Computed values

Experiment gives unstrained N2 (Pa-3) a highest zone-centre phonon of 2328 cm⁻¹ (Raman). r²SCAN+D3(BJ) predicts that hexagonal N (P63/mmc, #194) (+4.5% uniaxial strain parallel to [11-20]) (remark: without LO-TO splitting) has a top zone-centre optical mode of 2498 cm-1. PBEsol predicts that tetragonal Cu4MnSe4 (I-42m, #121) (under an applied pressure of 4 GPa) (remark: without LO-TO splitting) has a top zone-centre optical mode of 277 cm-1. PBEsol predicts that orthorhombic In3AlP3As (Amm2, #38) (remark: without LO-TO splitting) has a top zone-centre optical mode of 397 cm-1. HSE06 predicts that Na2Pd3O4 (Immm) (remark: without LO-TO splitting) has a top zone-centre optical mode of 614 cm-1. LDA predicts that Sr3MgO (Pm-3m) (remark: without LO-TO splitting) has a top zone-centre optical mode of 203 cm-1. PBEsol gives monoclinic Na2ZnSnSTe3 (Cm, #8) (same cell size and shape as Ag2ZnSnSTe3) (remark: without LO-TO splitting) a top zone-centre optical mode of 330 cm-1. PET-MAD-S 1.6+D3(BJ) (machine-learned potential) predicts that tetragonal Ca2PtSe (P4/mmm, #123) (remark: without LO-TO splitting) has a top zone-centre optical mode of 210 cm-1. PBEsol predicts that orthorhombic PbSi3CGe3 (Amm2, #38) (remark: without LO-TO splitting) has a top zone-centre optical mode of 637 cm-1. r²SCAN predicts that MgZn6S7 (R3m) (remark: without LO-TO splitting) has a top zone-centre optical mode of 409 cm-1. r²SCAN gives AgPN2 (I-42d) (at 4 GPa) (remark: without LO-TO splitting) a top zone-centre optical mode of 1119 cm-1. HSE06 predicts that tetragonal NaAgCdGeO4 (I-4, #82) (remark: without LO-TO splitting) has a top zone-centre optical mode of 743 cm-1. r²SCAN gives AlW2C2 (Immm) (remark: without LO-TO splitting) a top zone-centre optical mode of 701 cm-1.